Computed values

Experiment gives Zn2V2O7 (C2/c) a bulk modulus of 58 GPa (powder, synchrotron XRD under pressure).
Task: estimate the r2SCAN+rVV10 result for α-zinc pyrovanadate.
Answer: bulk modulus 61 GPa